Simulation summary

Compound	Space group	System	Theory	Remark	Result	experiment
tetragonal ScTiHf₂Pd₁₂	No. 139	-1.5% uniaxial deformation along [100], cell otherwise fixed	WC	-	density of electronic states g(E) within roughly 0.4 eV on either side of the Fermi level 0.159 states/eV per atom	-
tetragonal MnRh₅Cu₂	No. 139	-	DFT-PBEsol	-	density of electronic states g(E) within roughly 0.2 eV on either side of the Fermi level 0.969 states/eV per atom; spin polarization near EF 24.58 %; VRH shear modulus G 120.1 GPa; aggregate Young's modulus Y (VRH) 307.6 GPa; stiffness matrix element C11 368.9 GPa; stiffness matrix element C12 168.8 GPa	-
orthorhombic ordered TaSi₀.₅Ge₀.₅	No. 26	-	AM05	-	density of electronic states g(E) within roughly 0.2 eV on either side of the Fermi level 0.717 states/eV per atom	-
ZnPo	P63mc	+3% biaxial strain in the (0001) plane	BLYP	-	volume 36.9 Å³ per atom	unstrained ZnPo (F-43m): volume 31.39 Å³/atom (diffraction)
tetragonal ordered In₀.₈₇₅Ga₀.₁₂₅Sb	No. 115	under uniaxial strain of +1.6% in the [110] direction	DFT-PBEsol	-	E_strain 0.926 meV atom⁻¹; uniaxial stress (+ tensile, − compressive) 0.604 GPa	-
rhombohedral Zn₂HfSiO₆	No. 146	-	DFT-PBEsol	-	formation enthalpy -2.41 eV/atom	-
Zn4SSe3	Amm2	-1% uniaxial strain along [010]	AM05	-	conduction-band effective mass 0.12 m₀	-
tetragonal FePt₆Hg	No. 123	-	PBEsol+DMFT	-	computed bandgap 0.00 eV	-
trigonal Ca₂PbCl₆	No. 163	-	rev-vdW-DF2	-	volume 28.6 Å³ per atom	-
orthorhombic Ru₂In₃Pb	No. 69	-	DFT (r2SCAN)	-	lattice parameter a 6.176 Å; unit-cell parameter b 9.149 Å; c-axis lattice parameter 9.178 Å; density ρ 9.655 g/cm3; mean nearest-neighbour (NN) spacing 2.762 Å	-
Nb5Ir	Cmmm	at 4 GPa	DFT (r2SCAN)	-	lattice parameter a 4.542 Å; unit-cell parameter b 9.746 Å; c-axis lattice parameter 4.569 Å; density ρ 10.78 g/cm3; mean nearest-neighbour (NN) spacing 2.780 Å	-
orthorhombic Mg₂MoO₅	No. 63	at 15 GPa	DFT (r2SCAN)	-	median ħω of optical transitions 5.574 eV	-
SnSi2O6	C222	-2.4% biaxial strain in the (001) plane	HSE06@PBE	-	computed bandgap 5.13 eV	-
tetragonal LaCoPtSi₂	No. 129	FM ordering	DFT (LDA)	-	net spin moment 0.08 μB per atom	-
Li2MgI4	Cmmm	-	PBEsol+D3(BJ)	doubtful: it includes the strain energy of another functional's geometry	formation enthalpy -1.51 eV/atom	-
tetragonal Y₂CoNi₄Si₃	No. 115	-	PET-OMat-S (machine-learned potential)	-	volume 14.8 Å³ per atom	-
GdCoPb5	P4/mmm	-1% biaxial strain in the (001) plane	DFT (r2SCAN)	-	net spin moment 1.19 μB per atom	-
orthorhombic SiZr₂N	No. 71	-	MACE-MPA-0 (machine-learned potential)	-	volume 15.7 Å³ per atom	-
trigonal Hf₃TiC₂Te₂	No. 164	-	r²SCAN+rVV10	-	density of electronic states g(E) within roughly 0.4 eV on either side of the Fermi level 0.254 states/eV per atom	-
trigonal Li₂ReI₆	No. 162	-	r²SCAN+rVV10	not the ground state	hole effective mass (harmonic mean over directions) 1.191 m₀; VRH shear modulus G 7.67 GPa; aggregate Young's modulus Y (VRH) 19.44 GPa; stiffness matrix element C11 37.73 GPa; stiffness matrix element C12 9.80 GPa; stiffness matrix element C13 3.87 GPa	-
trigonal Ba₃HfMn₂O₉	No. 164	[0001]–[11-20] shear strain: +4.5%	DFT (r2SCAN)	doubtful	hole effective mass (harmonic mean over directions) 1.335 m₀	-
triclinic C₂₄H₁₂Cl₆	No. 2	-	rVV10	-	VRH shear modulus G 4.54 GPa; aggregate Young's modulus Y (VRH) 12.00 GPa; Poisson's ratio (Hill) 0.321	-
orthorhombic Fe₅In	No. 65	-	mBEEF	-	net spin moment 2.25 μB per atom	-
LaNiO2	P4/mmm	at 5 GPa	PBEsol+U	-	density of electronic states g(E) within roughly 0.2 eV on either side of the Fermi level 0.110 states/eV per atom; spin polarization near EF 49.53 %; largest atomic spin magnetic moment 0.947 μ_B	-